{"formula": "Ba3Ga4Ge2", "sg": "C2/m", "case": "-0.75% biaxial strain in the (001) plane", "xc": "r2SCAN meta-GGA", "volume per atom [A^3/atom]": 27.8}
{"formula": "orthorhombic V-Cu compound V2Cu", "sg": "Fmmm", "xc": "WC", "volume per atom [A^3/atom]": 12.5}
{"formula": "tetragonal iridium palladium germanide (IrPdGe)", "sg": "P4/nmm", "case": "(100) in-plane biaxial strain of -1%", "xc": "PET-OMAD-S (machine-learned potential)", "volume per atom [A^3/atom]": 15.3}
{"formula": "rhombohedral rubidium copper bismuth phosphide (Rb5CuBiP)", "sg": "R3m", "xc": "SevenNet-l3i5 (machine-learned potential)", "volume per atom [A^3/atom]": 39.7}
{"formula": "trigonal KAg3HgC6N6", "sg": "P312", "xc": "HSE06 hybrid DFT", "volume per atom [A^3/atom]": 21.8}
{"formula": "rock-salt GaTe", "sg": "Fm-3m", "case": "at 2 GPa", "xc": "HSE06 hybrid DFT", "volume per atom [A^3/atom]": 24.3, "experiment": "GaTe (C2/m) at ambient pressure: volume 29.94 Å³/atom (diffraction)"}
{"formula": "21R-SiC", "case": "[1-100] axis strained uniaxially by -2%", "xc": "PET-MAD-S 1.6 (machine-learned potential)", "volume per atom [A^3/atom]": 10.2, "experiment": "unstrained SiC (P3m1): volume 10.34 Å³/atom (diffraction)"}
{"formula": "monoclinic Ag5SbS4", "sg": "C2/m", "case": "[100] axis strained uniaxially by -1%", "xc": "DFT (PBEsol)", "volume per atom [A^3/atom]": 19.2, "experiment": "unstrained Ag5SbS4 (Cmc21): volume 20.80 Å³/atom (diffraction)"}
{"formula": "cubic Pu-Ga compound PuGa3", "sg": "Pm-3m", "xc": "DFT (PBEsol)", "volume per atom [A^3/atom]": 18.4}
{"formula": "tetragonal barium iron tantalum oxide (Ba2FeTaO6)", "sg": "P4/mmm", "case": "(001) in-plane biaxial strain of +0.8%", "xc": "r2SCAN meta-GGA", "remark": "not the ground state", "volume per atom [A^3/atom]": 13.6}
{"formula": "monoclinic Sc-Zr compound ScZr5", "sg": "Cm", "case": "at 1 GPa", "xc": "r2SCAN meta-GGA", "volume per atom [A^3/atom]": 23.3}
{"formula": "rhombohedral barium magnesium tin oxide (BaMgSn2O6)", "sg": "R3", "xc": "MS1", "volume per atom [A^3/atom]": 13.4}
{"formula": "trigonal barium magnesium copper arsenide (Ba3Mg2Cu2As4)", "sg": "P-3m1", "xc": "PET-OMAD-S (machine-learned potential)", "volume per atom [A^3/atom]": 25.2}
{"formula": "tetragonal MgZnGeSiAs4", "sg": "I-4", "xc": "HSE06 hybrid DFT", "volume per atom [A^3/atom]": 23.1}
{"formula": "alpha-Mg2C3", "xc": "r2SCAN+rVV10", "volume per atom [A^3/atom]": 12.4}
{"formula": "tetrataenite (NiFe)", "xc": "DFT (PBEsol)", "remark": "not the ground state", "volume per atom [A^3/atom]": 10.6, "experiment": "volume 11.49 Å³/atom (diffraction)"}
{"formula": "omega-phase Ti", "xc": "GFN1-xTB (tight binding)", "volume per atom [A^3/atom]": 18.2, "experiment": "Ti (P63/mmc): volume 17.64 Å³/atom (diffraction)"}
{"formula": "tetragonal Nb-Rh-Al compound NbRhAl5", "sg": "P4/mmm", "xc": "r2SCAN meta-GGA", "volume per atom [A^3/atom]": 16.0}
{"formula": "HP1-SiS2", "sg": "P21/c", "case": "[001] axis strained uniaxially by -3.6%", "xc": "r2SCAN+D3(BJ)", "volume per atom [A^3/atom]": 22.4, "experiment": "unstrained SiS2 (I-42d): volume 21.34 Å³/atom (diffraction)"}
{"formula": "Ca3VN3", "sg": "Cmcm", "xc": "DFT (PBEsol)", "volume per atom [A^3/atom]": 15.5, "experiment": "volume 16.02 Å³/atom (diffraction)"}
{"formula": "trigonal lithium ytterbium silver antimonide (LiYbAg2Sb2)", "sg": "P-3m1", "case": "(0001) in-plane biaxial strain of -1.5%", "xc": "r2SCAN meta-GGA", "volume per atom [A^3/atom]": 21.8}
{"formula": "rhombohedral Y-Ta-Co compound Y3TaCo8", "sg": "R3m", "xc": "r2SCAN meta-GGA", "remark": "doubtful", "volume per atom [A^3/atom]": 14.6}
{"formula": "tetragonal Sc-Ta-Nb-Co compound Sc4TaNbCo6", "sg": "I4/mmm", "xc": "HSE12s", "volume per atom [A^3/atom]": 16.3}
{"formula": "tetragonal gadolinium manganese iridium arsenide (Gd2MnIr4As3)", "sg": "P-4m2", "xc": "MACE-MPA-0 (machine-learned potential)", "volume per atom [A^3/atom]": 18.0}
{"formula": "monoclinic C4H3N3", "sg": "Pc", "xc": "PET-OMat-S+D3(BJ) (machine-learned potential)", "volume per atom [A^3/atom]": 11.0, "experiment": "volume 10.74 Å³/atom (158 K, diffraction)"}
{"formula": "orthorhombic Pb4SnSe2Te3", "sg": "Imm2", "case": "(010) in-plane biaxial strain of +1.5%", "xc": "DFT (PBEsol)", "volume per atom [A^3/atom]": 31.9}
{"formula": "tetragonal yttrium cobalt platinum silicide (Y2CoPt3Si4)", "sg": "P-4m2", "xc": "r2SCAN meta-GGA", "volume per atom [A^3/atom]": 16.6}
{"formula": "HfGeO4", "sg": "P-4m2", "xc": "PET-OMat-S (machine-learned potential)", "volume per atom [A^3/atom]": 10.9, "experiment": "HfGeO4 (I41/a): volume 10.34 Å³/atom (diffraction)"}
{"formula": "Cs2Zn2SbP", "sg": "Pmma", "xc": "r2SCAN meta-GGA", "volume per atom [A^3/atom]": 32.4}
{"formula": "MoNiCuAl", "sg": "P4mm", "case": "-1% biaxial strain in the (100) plane", "xc": "DFT (PBEsol)", "volume per atom [A^3/atom]": 12.5}
{"formula": "monoclinic strontium zinc silicide (Sr3Zn4Si2)", "sg": "C2/m", "xc": "r2SCAN meta-GGA", "volume per atom [A^3/atom]": 24.2}
{"formula": "CdO", "sg": "Fm-3m", "case": "-1% biaxial strain in the (110) plane", "xc": "WC", "volume per atom [A^3/atom]": 12.7, "experiment": "unstrained CdO (Fm-3m): volume 12.95 Å³/atom (diffraction)"}